Simulation summary

Formula  Symmetry  Functional  Result  lab value
Li3Al2  R-3m  PBE+D3  E_f -0.21 eV per atom  -
Ba2GdInTe5  Cmc2_1  r2SCAN0  mean atomic volume 37.2 Å³/atom  volume 35.32 Å³/atom (153 K, diffraction)
HoAu2  I4/mmm  LAK  E_f -0.88 eV per atom  -
B20 PtAl  P213  PBE0  mean atomic volume 14.5 Å³/atom  -
C14 Os2Sc  -  HSE  net magnetic moment μ 0.13 μB per atom  -
orthorhombic lanthanum gallate  Pnma  GGA-PBE  E_f -2.65 eV per atom  -
orthorhombic zinc silicon nitride  Pna2_1  r²SCAN  E_f -0.97 eV per atom  -
BiO(IO3)  Pca21  r2SCAN+D4  mean atomic volume 14.8 Å³/atom  volume 14.96 Å³/atom (296 K, diffraction)